DFT results

* NbAg2KS4 (space group I-42m, tetragonal), gap: own, wavelength: 589, thickness: 500: PBE with independent particles and PBE's gap, at 589 nm RI at 589 nm 2.83, birefringence Δn at 589 nm 1.071
* rhombohedral Bi2Te3, gap: own, wavelength: 589, thickness: 500: r2SCAN+D3 with independent particles and r2SCAN+D3's gap, at 589 nm RI at 589 nm 6.54, birefringence Δn at 589 nm 1.153 [experiment: refractive index = 9.2 (single crystal, at 11000 nm, 118 K, infrared)]
* TiNaON (space group Pmmn, orthorhombic), gap: HSE06, wavelength: 589, thickness: 500: r2SCAN with independent particles and HSE06's gap, at 589 nm RI at 589 nm 2.38, birefringence Δn at 589 nm 0.782
* ScAlCO (space group R-3m), gap: HSE06, wavelength: 589, thickness: 500: r2SCAN with independent particles and HSE06's gap, at 589 nm RI at 589 nm 2.87, birefringence Δn at 589 nm 0.163
* AcScO3 (space group Imma, orthorhombic): r2SCAN with independent particles and HSE06's gap, at 589 nm RI at 589 nm 2.08
* ZrTiO4 (space group I41/amd): r2SCAN with independent particles and HSE06's gap, at 589 nm RI at 589 nm 2.15 [experiment: ZrTiO4 (Pbcn): refractive index = 2.2 (film, at 500 nm)]
* Ta3Li11O9F4 (space group Cm, monoclinic): an independent-particle absorption spectrum (r2SCAN+rVV10, shifted to HSE06's gap) RI at 589 nm 2.07, calculated absorption onset offset E_onset − Eg 0.42 eV
* MgLiN (space group R-3m, rhombohedral), gap: HSE06, wavelength: 589, thickness: 500: r2SCAN with independent particles and HSE06's gap, at 589 nm RI at 589 nm 2.22, birefringence Δn at 589 nm 0.123
* In3OBr (space group R3m, rhombohedral), gap: own, wavelength: 589, thickness: 500: r2SCAN with independent particles and r2SCAN's gap, at 589 nm RI at 589 nm 3.54, birefringence Δn at 589 nm 0.258
* Ag3Cs3Sb2 (space group R-3m, rhombohedral), gap: HSE06, wavelength: 589, thickness: 500: PBE with independent particles and HSE06's gap, at 589 nm RI at 589 nm 3.45, birefringence Δn at 589 nm 0.169